First-principles data

compound & space group & system & lab value & method & remark & result \\
\hline
YNiHgGe2 & I-4m2, tetragonal & +2.25% biaxial strain in the (001) plane, other dimensions held & - & DFT-HSE06 & - & lowest Γ-point phonon frequency excluding acoustic modes (imaginary reported as negative) 12.37 cm-1 \\
Ta2Ti2Ru & I4/mmm, tetragonal & - & - & BLYP & - & calculated energy band gap 0.00 eV \\
Hf2NiAl3 & R-3m, rhombohedral & - & - & PET-OMat-S (machine-learned potential) & - & enthalpy of formation -0.54 eV atom⁻¹ \\
LaCuP & I41md & - & - & r2SCAN+SOC & - & enthalpy of formation -1.12 eV atom⁻¹ \\
SrGaSb & P3m1 & - & - & TASK & - & harmonic mean of the directional hole effective masses 0.313 m_0 \\
BaZnAl3 & I4mm, tetragonal & - & - & DFT-r2SCAN & - & ρ × λ parallel to the c axis 25.96 10⁻¹⁶ Ω m² \\
BeAgVO4 & I-4, tetragonal & - & - & DFT-r2SCAN & - & calculated energy band gap 2.40 eV \\
Li3Tl2Br5 & C2/m & +0.5% biaxial strain in the (001) plane & - & DD-r2SCANH+SOC & - & calculated energy band gap 4.74 eV \\
YZnSbO & P4/nmm & - & - & MACE-MPA-0 (machine-learned potential) & - & single-crystal elastic constant C44 14.16 GPa; ν (Hill average) 0.370; polycrystalline longitudinal elastic wave velocity v_l 4.224 km s⁻¹; isotropic aggregate V_S 1.918 km s⁻¹; θ_D from the mean sound velocity 236.2 K \\
HgMg3STe3 & P3m1 & - & - & DFT (LDA) & without LO-TO splitting & highest-frequency Γ mode without LO–TO splitting 370 cm-1 \\
LiScPtSn & F-43m & +3% biaxial strain in the (001) plane, other dimensions held & - & HSEsol & - & calculated E_g^dir 1.571 eV \\
TiMnCoGe & F-43m, cubic & - & - & PET-OMat-S (machine-learned potential) & - & enthalpy of formation -0.46 eV atom⁻¹ \\
fluorite-type NiSi2 & - & -1% biaxial strain in the (001) plane & unstrained NiSi2 (Fm-3m): plasma energy 4.6 eV (Drude fit to optical constants); unstrained NiSi2 (Fm-3m): plasma energy 4.6 eV & DFT-r2SCAN & - & density of electronic states g(E) within roughly 0.2 eV on either side of the Fermi level 0.270 states/eV per atom; ⟨v_F⟩ 6.582 10⁵ m/s; Drude plasma energy ħω_p averaged over directions 5.325 eV; Drude ħω_p (ab-plane component) 5.241 eV; ω_p ∥ c 5.490 eV; directionally averaged resistivity–mean free path product 13.89 10⁻¹⁶ Ω m² \\
MnIrPtAu & Pmmm, orthorhombic & - & - & PET-OMat-S (machine-learned potential) & not the ground state & bulk modulus K 179 GPa \\
TiCu4 & I4/m, tetragonal & - & - & DFT (LDA) & without LO-TO splitting & highest-frequency Γ mode without LO–TO splitting 291 cm-1 \\
Be2Zn3Se3TeS & Cm, monoclinic & - & - & DFT-r2SCAN & - & V/N 20.8 Å³ per atom \\
Co2Si & Fm-3m & - & Co2Si (Pnma): volume 10.89 Å³/atom (diffraction) & DFT-HSE06 & - & V/N 11.8 Å³ per atom \\
Zn2SnS4 & I-4, tetragonal & on the lattice of Zn2SnSe4 & - & DFT (LDA) & - & lowest Γ-point phonon frequency excluding acoustic modes (imaginary reported as negative) 92.63 cm-1 \\
HgSb2S2Cl2 & C2/m, monoclinic & - & - & DFT-HSE06 & - & calculated energy band gap 1.49 eV \\
cubic CdO2 & Pa-3 & - & - & r2SCANh+SOC & - & calculated energy band gap 2.82 eV \\
MgHfIrAl & F-43m, cubic & - & - & rSCAN & - & calculated energy band gap 1.21 eV \\
Sc3GaO & Pm-3m & - & - & DFT-HSE06 & - & calculated energy band gap 0.00 eV \\
In5As4Sb & R3m, rhombohedral & at 2 GPa & - & GAM & - & V/N 31.0 Å³ per atom \\
Sc5SbAs4 & Immm, orthorhombic & - & - & DFT (LDA) & - & enthalpy of formation -1.39 eV atom⁻¹ \\
Y2NBi & P4/nmm, tetragonal & +2% biaxial strain in the (110) plane, other dimensions held & - & DFT-r2SCAN & - & density of electronic states g(E) within roughly 0.2 eV on either side of the Fermi level 0.065 states/eV per atom; strain energy per atom 10.61 meV atom⁻¹; half-trace of the in-plane stress tensor (compression negative) 3.432 GPa \\
B7P2As3Sb2 & R3m, rhombohedral & - & - & HSEsol & - & calculated energy band gap 0.91 eV \\
AlLaPtAu & R3m & - & - & DFT-PBEsol & - & single-crystal elastic constant C13 83.79 GPa; single-crystal elastic constant C33 112.3 GPa; single-crystal elastic constant C44 23.46 GPa; Drude plasma energy ħω_p averaged over directions 5.140 eV; Drude ħω_p (ab-plane component) 5.698 eV; ω_p ∥ c 3.785 eV \\
Pb2SnS2Se & P3m1, trigonal & - & - & DFT-r2SCAN & - & lowest Γ-point phonon frequency excluding acoustic modes (imaginary reported as negative) -32.47 cm-1 \\
MgAl2GeO6 & R3, rhombohedral & on the lattice of MgAl2SnO6 & - & DFT-PBEsol & - & static dielectric constant 13.1 \\
Cd3HgSb4As4 & R3m & +4.5% biaxial strain in the (0001) plane & - & DFT-PBEsol & without LO-TO splitting & highest-frequency Γ mode without LO–TO splitting 157 cm-1 \\
V4CoZn & P4/mmm, tetragonal & - & - & LDA (VWN) & - & calculated energy band gap 0.00 eV \\
InGaN2 & P-4m2, tetragonal & at 10 GPa & - & GFN1-xTB (tight binding) & - & V/N 13.5 Å³ per atom \\